DFT results

Crystal; Symmetry; System; observed; Method; Remark; Result
In2TeSe2; R3m; -; -; HSE; -; calculated least direct gap 0.35 eV
LaFeF6 (lanthanum iron fluoride); P3; -; -; r2SCAN+U; -; magnetic moment 0.0 μB per atom
I2O5; C2; -; -; GGA-PBEsol; -; magnetic moment 0.0 μB per atom
dysprosium orthogallate (DyGaO3); P63cm; -; -; r2SCAN, of the electrons alone, at long wavelengths; -; "refractive index 1.983; birefringence 0.004"
FeNi3H (iron nickel hydride); Pm-3m; -; -; r²SCAN; -; magnetic moment 1.0 μB per atom
MgBr2; R-3m; -; MgBr2 (P-3m1): formation enthalpy -524.2 kJ/mol (powder, 298 K, solution calorimetry); r2SCAN+rVV10; -; formation energy -1.7 eV per atom
Ag2SiAs2; I-42d; -; -; r²SCAN; -; formation energy 0.0 eV per atom
Ta-Cu compound Ta4Cu3; P6/mmm; non-spin-polarized; -; r²SCAN; -; "density 14.33 g/cm³; cohesive energy 6.20 eV/atom; states at Fermi level 0.68 per eV per atom"
PrLi2IBr2; R3m; -; -; r2SCAN+rVV10; -; formation energy -1.5 eV per atom
Nb2In7C (niobium indium carbide); P-3m1; wavelength: 633, thickness: 10; -; GGA-PBEsol; -; "mean absorption of a small sphere in water from 400 to 700 nm 7.6 μm² per μm³; mean absorption of a small sphere in water from 700 to 1350 nm 1.6 μm² per μm³; mean ε2 of the transitions between bands from 800 to 2500 nm 101.5"
SrAu4In2; I4/mmm; -; -; PBEsol, quasi-harmonic to first order; -; "mean linear thermal expansion at 300 K by PBEsol 24.6 10⁻⁶/K; mean Grüneisen parameter at 300 K by PBEsol 3.30; thermal pressure coefficient at 300 K by PBEsol 6.47 MPa/K"
Mg3AlN3 (magnesium aluminum nitride); R3m; compare: mixture; -; PBEsol against the same mixture; -; energy in PBEsol above the mixture of its competing phases 70 meV per atom
Pd2InSb (palladium indium antimonide); Fm-3m; -; -; HSE; -; magnetic moment 0.0 μB per atom
LiBeSb (lithium beryllium antimonide); F-43m; -; -; r2SCAN+rVV10; -; formation energy -0.3 eV per atom
ThGeS; I4/mmm; -; -; r²SCAN; -; "width of the hyperbolic range of photon energy 0.82 eV; chroma C* 0.00; lightness L* 68; redness a* 0.00; yellowness b* 0.00; least plasma energy over polarisations 1.24 eV"
ilmenite-type zinc metagermanate; -; -; -; r²SCAN; -; "density-of-states mass of the electrons 0.26 mₑ; electron mass in the lightest direction 0.26 mₑ; electron mass in the heaviest direction 0.27 mₑ; electrons' distance to the next band at their edge 3.75 eV; density-of-states mass of the holes 10.91 mₑ; hole mass in the lightest direction 1.82 mₑ"
Sr2AlVO6; Fm-3m; -; -; r²SCAN; -; "density 5.30 g/cm³; energy above competing phases 78 meV/atom; cohesive energy 6.01 eV/atom"
CaDyReH6 (calcium dysprosium rhenium hydride); F-43m; -; -; HSE; 4f levels left out; calculated band gap 3.0 eV
LaBaSbSe; F-43m; -; -; r2SCAN, averaged at 300 K; -; mean hole mass 0.86 mₑ
MoCuBeB2; I-4m2; -; -; r²SCAN; -; volume 9 Å³ per atom
CsKLiGaF6; F-43m; -; -; GGA-PBEsol; -; volume 14 Å³ per atom
yttrium oxybromide (YOBr); P4/nmm; -; -; HSE; -; calculated least direct gap 5.64 eV
Ca3H4(CN2); R-3m; -; -; r2SCAN+rVV10; -; "change of the mean refractive index with pressure 5.59 10⁻³ per GPa; largest acousto-optic figure of merit for longitudinal sound 1.64 10⁻¹⁵ s³/kg; largest Brillouin figure n⁷p²/ρv 546 10⁻⁹ m² s/kg"
aluminum tetraoxycarbide (Al4CO4); Cmc21; -; -; r²SCAN; -; electron effective mass 0.40 electron masses